Computed values

- Ti2SrCaO6 in Pmm2, #25: GGA-PBE longest Ca–X distance (X = first-shell neighbor) 2.437 Å
- Si2CGe in P-6m2, #187, P = 1 GPa: GFN1-xTB (tight binding) volume 23.7 Å³ per atom
- Al5N4As in I-4, #82: PET-MAD-S 1.6+D3(BJ) (machine-learned potential) bulk modulus B 170 GPa
- Li2PbNAs in P4/mmm, -0.5% biaxial strain in the (001) plane: DFT-LDA mean density of states in a window of roughly ±0.2 eV centred on E_F 0.489 states/eV per atom, strain energy per atom 0.420 meV/atom, direction-averaged in-plane stress σ_ip (positive for tension) -0.860 GPa
- CaB6 in Pm-3m: GGA-PBE volume 10.2 Å³ per atom [experimental value: volume = 10.17 Å³/atom (diffraction)]
- ordered In0.75Ga0.25P in P-43m, #215: HSE computed E_g^dir 1.468 eV [experimental value: In0.75Ga0.25P (P63mc): band gap = 1.6 eV (nanostructure, 10 K, photoluminescence assigned to band-to-band emission)]
- vanadium dioxide in I41/amd, #141: r²SCAN (remark: doubtful: it includes the strain energy of another functional's geometry) total energy with respect to the C2/m structure 52.96 meV/atom
- ordered W0.5Mo0.5S2 in P-6m2, #187, (0001) biaxial strain, ε_∥ = +2%, ε_⊥ = 0: PET-OMat-S+D3(BJ) (machine-learned potential) strain energy per atom 11.67 meV/atom, direction-averaged in-plane stress σ_ip (positive for tension) 5.153 GPa